formula & symmetry & case & experiment & theory & remark & result \\
\hline
Ca$_2$CrWO$_8$ (calcium chromium tungsten oxide) & I$\bar{4}$m2 & - & - & r2SCAN & - & harmonic mean of the directional hole effective masses 7.934 m_0; arithmetic mean of the Voigt and Reuss shear moduli 30.73 GPa; E$_{Hill}$ 81.78 GPa; largest normal-mode wavenumber at the simulation cell's Brillouin-zone center 984.2 cm^-1; E$_{mix}$ (ref. CaCrO$_4$ and CaWO$_4$, both I41/amd) 0.334 meV atom⁻¹ \\
TaNbRu2 & P4/mmm & - & - & PBE & - & compression modulus 235 GPa \\
SnS (tin sulfide) & Pnma & (110) facet, 7.5 Å film & bulk SnS (alpha-SnS, orthorhombic Pnma): smallest direct gap 1.39 eV (single crystal, 27 K, spectroscopic ellipsometry) & HSE06@PBE & - & computed direct band gap 1.635 eV \\
Si3Ge2Sn & P3m1 & As substituting for Ge (next to 4 Si), under +1% of biaxial strain in the (0001) plane (on the ordered crystal's own axes), 1 in 8 & - & LDA & doubtful & total spin magnetic moment of the cell 0.000 μ_B; highest spin magnetic moment among all atomic sites 0.000 μ_B \\
Al$_4$As$_3$Sb & P3m1 & neutral As-site vacancy (site 3 of 3), 32-atom cell & - & PBEsol & - & average outward relaxation of the first-neighbor shell around the defect -0.369 angstrom; largest atomic shift in the host crystal 1.085 angstrom \\
beta-Ag2Te & P21/c & - & - & vdW-DF-cx & doubtful & average DOS within approximately ±0.4 eV of the Fermi level 0.069 states/eV per atom \\
Mo & - & (111) slab, about 13 Å thick, with Au for the outermost Mo & - & PBE & - & vacuum work function 4.7 eV \\
Ti$_2$TaNbNi$_4$Al$_8$ & Fmm2 & - & - & PBEsol & - & average distance between Nb and its 14 nearest neighbours 2.806 angstrom \\
CaMgF$_4$ (calcium magnesium fluoride) & Cmmm & (010) facet, 7.1 Å film & - & LAK & - & ionisation energy 9.0 eV \\
SnSi$_5$ (tin silicide) & Imm2 & (010) facet, 5.9 Å film, hydrogen-capped & - & LAK & - & EA 3.0 eV \\
(11$\bar{2}$0) intermetallic RuIr surface & R$\bar{3}$m & 5.4 Å film & - & r2SCAN & - & average nearest-neighbor distance 2.544 angstrom; separation of the film's two opposite outermost atomic planes 3.694 angstrom; minimum nearest-neighbour distance 2.536 angstrom \\
(100) Ga$_2$InPAs$_2$ surface & I$\bar{4}$m2 & 8.1 Å film & - & PBE+D3(BJ) & doubtful: it includes the strain energy of another functional's geometry & γ$_{surf}$ 0.8 J/m2 \\
RbKCl$_2$ (rubidium potassium chloride) & R$\bar{3}$m & (11$\bar{2}$0) facet, 4.5 Å film & - & PBE0@PBE & - & computed energy band gap 6.5 eV \\
In3GaPSb2As & Pmm2 & - & - & PET-OMAD-S (machine-learned potential) & - & arithmetic mean of the Voigt and Reuss shear moduli 23.11 GPa; E$_{Hill}$ 60.07 GPa; largest normal-mode wavenumber at the simulation cell's Brillouin-zone center 301.4 cm^-1; E$_{mix}$ (ref. In$_3$GaPAs$_3$ and In$_3$GaPSb$_3$, both Pmm2) 19.38 meV atom⁻¹; polycrystalline Poisson's ratio ν (Hill average) 0.299; empirical Vickers hardness estimate 3.490 GPa \\
BiSbIBr$_5$ & - & two-dimensional structure & - & LDA & doubtful & ionisation energy 6.8 eV \\
(110) chalcopyrite CdGeAs$_2$ surface & I$\bar{4}$2d & 6.3 Å film & bulk CdGeAs2 (I-42d): band gap 0.57 eV & HSE06+D3(BJ) & - & computed energy band gap 1.0 eV \\
K$_2$WCl$_6$ (potassium tungsten chloride) & Fm$\bar{3}$m & neutral Cl self-interstitial, 36-atom cell & - & PBEsol & - & average DOS within approximately ±0.4 eV of the Fermi level 0.692 states/eV per atom \\
Hf$_3$TiN$_4$ (hafnium titanium nitride) & Pm$\bar{3}$m & - & - & r2SCAN & - & average DOS within approximately ±0.4 eV of the Fermi level 0.358 states/eV per atom \\
Cs$_3$P$_2$Cl$_9$ & P$\bar{3}$m1 & neutral P-site vacancy, 28-atom cell & - & PBEsol & doubtful & total spin magnetic moment of the cell 0.992 μ_B \\
anti-K2NiF4-type Ca$_4$Sb$_2$O & - & neutral O-site vacancy, 35-atom cell & - & r2SCAN & - & computed largest spacing between adjacent energy levels near the Fermi level 0.725 eV; computed energy gap between occupied and unoccupied states 0.527 eV \\
NbSTe & R3m & two-dimensional structure, 1 layer & - & rSCAN & doubtful: it includes the strain energy of another functional's geometry & E$_{form}$ -0.8 eV per atom \\
4H-BaMnO$_3$ & - & neutral Ba-site vacancy (site 2 of 2), 40-atom cell & - & PBEsol & not the ground state & total spin magnetic moment of the cell 22 μ_B; highest spin magnetic moment among all atomic sites 2.275 μ_B \\
InGa$_4$P$_5$ (indium gallium phosphide) & Cm & (010) facet, 7.8 Å film & - & LDA & - & EA 4.3 eV \\
InGaSSe & Cm & Cl atom occupying a S lattice site, 1 in 9 & - & rSCAN & doubtful: it includes the strain energy of another functional's geometry & substitution energy 0.9 eV \\